Simulation summary

* Ge3As4 (Fd-3m): DFT (r2SCAN) atomic volume 22.2 Å3/atom
* Ba2AgAs (R-3m): DFT (LDA) elastic constant C13 22.88 GPa, elastic constant C33 28.39 GPa, elastic constant C44 20.74 GPa, Poisson's ratio (Voigt–Reuss–Hill average) 0.295, longitudinal wave speed c_L in a polycrystal 2.905 km s⁻¹, transverse wave speed c_T in a polycrystalline solid 1.566 km s⁻¹
* CsRbAgSb (P2_1/m): LDA (VWN) computed E_gap 1.05 eV
* Tl2SnZn2Te4 (C2/m): DFT (r2SCAN) atomic volume 32.2 Å3/atom
* MgNi5 (Cmmm): DFT (PBEsol) formation energy from the elements -0.03 eV atom⁻¹
* CsInS2 (C2/c), on the lattice of CsGaS2: DFT (PBEsol) (remark: without LO-TO splitting) maximum zone-center phonon frequency (no LO-TO splitting) 354 cm^-1
* InCdBiBr4Cl2 (C2): DFT (PBEsol) hole effective mass (harmonic mean over directions) 0.679 mₑ, Voigt–Reuss–Hill shear modulus 5.33 GPa, isotropic Young's modulus in the Voigt–Reuss–Hill (VRH) scheme 14.45 GPa, frequency of the highest optical mode at Γ in the computed cell 197.4 cm^-1, mixing energy relative to InCdBiCl6 and InCdBiBr6 in the P312 structure 0.958 meV per atom, Poisson's ratio (Voigt–Reuss–Hill average) 0.357
* TiTaAl2 (P2/m): BLYP atomic volume 17.7 Å3/atom
* GaAl2N3 (Cmc21): DFT (r2SCAN) D_calc 4.277 g/cm^3, mean nearest-neighbour distance 1.896 angstrom, unit cell dimension a 9.391 angstrom, b 5.420 angstrom, cell length c 5.056 angstrom, ⟨d_NN⟩ (Ga site, 4-fold coordination) 1.953 angstrom
* Li7Sb (P-6m2): DFT (LDA) formation energy from the elements -0.28 eV atom⁻¹
* InAl2P2As (I-4m2): DFT (PBEsol) min. optical phonon freq. at Γ (imag. as negative) 78.39 cm^-1, average ε_∞ 9.573, lattice thermal conductivity (κ_xx + κ_yy + κ_zz)/3 at room temperature 25.84 W m-1 K-1, lattice thermal conductivity perpendicular to the c axis at room temperature 30.23 W m-1 K-1, lattice thermal conductivity (κ_xx + κ_yy + κ_zz)/3 at room temperature with one isotope per element 25.91 W m-1 K-1, polarization-averaged long-wavelength refractive index 3.094
* AgAl3As2Te2 (P-4m2), biaxially strained by +1.6% in the (100) plane: DFT (PBEsol) min. optical phonon freq. at Γ (imag. as negative) 33.12 cm^-1
* AgInSn2 (P4/mmm), +6.75% shear, axes [100] and [001]: r2SCAN+SOC computed E_gap 0.00 eV
* ordered In0.75Ga0.25P0.75As0.25 (Amm2): hybrid DFT (HSE06) computed E_g (direct) 1.196 eV
* ScLa2 (C2/c): AM05 electronic density of states near the Fermi level (within about 0.2 eV) 1.811 states/eV per atom
* Ca6Se3O2 (C2/m), biaxially strained by +1% in the (001) plane: DFT (PBEsol) strain energy per atom 1.559 meV per atom, average of the two in-plane principal stresses (tension taken as positive) 1.122 GPa
* Ga2Al4P3As3 (P-4m2): PET-MAD-S 1.6+D3(BJ) (machine-learned potential) elastic constant C44 57.56 GPa, Poisson's ratio (Voigt–Reuss–Hill average) 0.252, empirical-model Hv 6.668 GPa, longitudinal wave speed c_L in a polycrystal 6.022 km s⁻¹, transverse wave speed c_T in a polycrystalline solid 3.470 km s⁻¹, Debye temperature from elastic constants 413.7 K
* Pb6S5Se (C2/m): hybrid DFT (HSE06) computed E_g (direct) 0.880 eV
* HfTiIr2 (Imma): DFT (r2SCAN) D_calc 15.71 g/cm^3, mean nearest-neighbour distance 2.683 angstrom, unit cell dimension a 5.973 angstrom, b 7.005 angstrom, cell length c 6.171 angstrom, average distance d_avg from Ti to the 14 nearest atoms 2.955 angstrom
* CuPt-ordered InAlP2 (R3m), -3% biaxial strain in the (0001) plane: DFT (r2SCAN) lattice strain perpendicular to the (0001) planes 1.683 %
* LaYTe2N6 (Amm2): DFT (r2SCAN) atomic volume 15.3 Å3/atom
* ordered Sr0.25Ca0.75Te0.5S0.5 (Cmmm): rVV10 computed E_g (direct) 1.745 eV
* ordered Mg0.5Zn0.5Se0.25S0.75 (C2): PET-OMat-S (machine-learned potential) atomic volume 22.5 Å3/atom
* Sc4PdAg3 (P4/mmm): vdW-DF3-opt1 atomic volume 18.9 Å3/atom
* MgYAlSn2 (P3m1), keeping the MgYAlGe2 lattice: DFT (r2SCAN) mean nearest-neighbour distance 2.695 angstrom, ⟨d_NN⟩ (Sn site, 7-fold coordination) 2.781 angstrom
* ordered LaIn0.5Ga1.5Al2 (Amm2): HSE12s electronic density of states near the Fermi level (within about 0.2 eV) 0.452 states/eV per atom
* t-lanthanum vanadate: optB88-vdW computed E_gap 2.94 eV; vs lab value: LaVO4 (monoclinic monazite, P21/c): band gap 3.4 eV (powder, 300 K, diffuse reflectance)
* Pt2CdB (P-3m1): DFT (PBEsol) atomic volume 14.3 Å3/atom
* Ta2Nb3W (Cm): DFT (r2SCAN) atomic volume 17.6 Å3/atom
* WNbGe2 (P-6m2): PBEsol+DMFT largest local d moment surviving at long times in the paramagnet 0.106 μB, max. d-shell μ_inst 1.744 μB, mass enhancement factor 1.052
* IrSiS (P2_1/c): DFT (PBEsol) K_0 176 GPa
* Cs2GeF2Cl4 (I4/mmm), +3% biaxial (001) strain at constant perpendicular cell length: DFT (LDA) strain energy per atom 4.526 meV per atom, average of the two in-plane principal stresses (tension taken as positive) 0.859 GPa